Calculated properties

Crystal  Symmetry  System  Functional  Remark  Result  expt.
Zn₄PdPt(100)  No. 12  12.2 Å thin film  PBEsol  -  surface formation energy 1.11 J m⁻²  -
RhTi₂C  No. 166  S-for-C substitution (S(C)), sublattice concentration 1/7  r2SCAN+SOC  -  DOS near EF (about ±0.4 eV) 0.602 states/eV per atom  -
Sn₂Ru  No. 140  Pb-for-Ru substitution (Pb(Ru)), sublattice concentration 1/8  SOGGA11  doubtful: it includes the strain energy of another functional's geometry  energy of substitution 1.46 eV  -
Hg₂MgTe₃(100)  No. 44  9.2 Å thin film  HSEsol  -  valence band maximum below the vacuum level 5.72 eV  -
Al2C  P63/mmc  (10-10) surface, 13.5 Å film  rVV10  -  DOS near EF (about ±0.2 eV) 0.060 states/eV per atom  -
MoW₂S₄Te₂  -  neutral S vacancy (V(S)) (site 4 of 4) in a sheet, relative to the pure elements, supercell of 27 atoms  SevenNet-l3i5 (machine-learned potential)  -  ΔEf 2.88 eV  -
Ni3V2O8  Cmce  N substituting for O (site 2 of 3), 1 in 16  r2SCAN  -  computed widest gap in the density of states around EF 0.654 eV; computed energy gap between occupied and unoccupied states 0.223 eV  undoped Ni3V2O8 (Kagome staircase, Cmce): band gap = 2.29 eV (single crystal, 300 K, optical absorption)
Nb₅Te(010)  No. 65  6.9 Å thin film  HSE06  doubtful: it includes the strain energy of another functional's geometry  surface formation energy 3.05 J m⁻²  -
Ga4AlAs4Sb  R3m  -  SevenNet-l3i5 (machine-learned potential)  without LO-TO splitting  maximum zone-center phonon frequency (no LO-TO splitting) 337 cm-1  -
Ti3CrRu4  P4/mmm  -  r2SCAN  -  average volume per atom 14.2 Å³ per atom  -
MgAgCu  P4/nmm  -  PBEsol  -  average volume per atom 15.5 Å³ per atom  -
trigonal dilithium hexafluorozirconate(10-11)  -  6.3 Å thin film  PET-OMat-S (machine-learned potential)  -  surface formation energy 0.29 J m⁻²  -
AgSrBaB₂S₆  No. 8  -  r2SCAN  -  DOS near EF (about ±0.4 eV) 0.131 states/eV per atom  -
Pd₆ScSb  No. 123  As-for-Sb substitution (As(Sb)), sublattice concentration 1/4  HSE06  -  energy of substitution 1.12 eV  -
Ti₃Se₄  No. 176  I-for-Se substitution (I(Se)) (4-fold site), sublattice concentration 1/16  r2SCAN  -  DOS near EF (about ±0.4 eV) 0.617 states/eV per atom  -
Ga₂InAs₂Sb(100)  No. 44  8.4 Å thin film  HSE06  -  EA 3.56 eV  -
α-gallium sesquioxide  No. 167  Pd-for-Ga substitution (Pd(Ga)), sublattice concentration 1/16  r2SCAN+D3(BJ)-ATM  doubtful  computed widest gap in the density of states around EF 1.438 eV  undoped Ga2O3 (α, corundum, R-3c): band gap = 5.1 eV
YSc2AlO6  R3  neutral Cu interstitial, 40-atom cell  HISS  -  computed widest gap in the density of states around EF 3.308 eV; computed energy gap between occupied and unoccupied states 1.775 eV; cell spin magnetic moment 1 μB; largest local magnetic moment (spin contribution) 0.274 μB  -
Cu3Si2  R-3m  -  LDA  -  DOS near EF (about ±0.4 eV) 0.280 states/eV per atom  -
NiPt₂Fe(100)  No. 119  5.6 Å thin film  r2SCAN  -  DOS near EF (about ±0.2 eV) 0.975 states/eV per atom; largest local magnetic moment (spin contribution) 3.459 μB  -
SnAl₂Sr₃O₉  No. 164  neutral Sr vacancy (V(Sr)) (site 2 of 2), 45-atom simulation cell  r2SCAN  -  average outward displacement of the defect's nearest neighbors 0.092 Å; maximum host-atom displacement 0.112 Å  -
D019 SnNi₃  -  Li-for-Ni substitution (Li(Ni)), sublattice concentration 1/18  HSE06  -  energy of substitution -0.32 eV  -
CuAuCaGe₂(100)  No. 119  4.2 Å thin film  HSE03  doubtful  DOS near EF (about ±0.2 eV) 0.347 states/eV per atom  -
Si₄CSn₃  No. 8  -  HISS  -  average volume per atom 20.3 Å³ per atom  -
Cu₄YLaO₈  No. 82  -  optPBE-vdW  -  DOS near EF (about ±0.4 eV) 0.390 states/eV per atom; DOS spin polarization near EF 18.48 %; largest local magnetic moment (spin contribution) 0.236 μB  -
AuV₄AsN₂(11-20)  No. 187  4.5 Å thin film  HSE06  doubtful: it includes the strain energy of another functional's geometry  surface formation energy 1.68 J m⁻²  -
FeGa₇N  No. 107  -  SevenNet-0 (machine-learned potential)  -  average volume per atom 14.9 Å³ per atom  -
CaLa4Y  P4/mmm  (110) surface, 10.4 Å film  HSE06  -  electron work function 2.74 eV  -
ordered Hg₀.₅Zn₀.₅S(010)  No. 26  13.8 Å thin film  r2SCAN+D3(BJ)-ATM  -  surface formation energy 0.36 J m⁻²  -
SnSrS₂(010)  No. 31  11.8 Å thin film  HSE12  -  computed band gap 1.13 eV  -
CuCo₃S₈  No. 148  -  MS-B86bl  -  DOS near EF (about ±0.4 eV) 0.563 states/eV per atom  -
ordered InP₀.₅Sb₀.₅(010)  No. 11  5.5 Å thin film  HSE06  -  DOS near EF (about ±0.2 eV) 0.386 states/eV per atom  -